Ca2Mg2TaNbN6 in No. 5, 1 + 1 superlattice by DFT-r2SCAN → volume 14.0 Å³ per atom
rock-salt NbC by HISS → volume 10.9 Å³ per atom; vs observed: volume = 11.16 Å³/atom (diffraction)
Ni2SnTe2, sheet by r²SCAN+rVV10 → work function 5.14 eV
zircon-type GdAsO4 by DFT-PBEsol (remark: doubtful) → electron effective mass 1.65 electron masses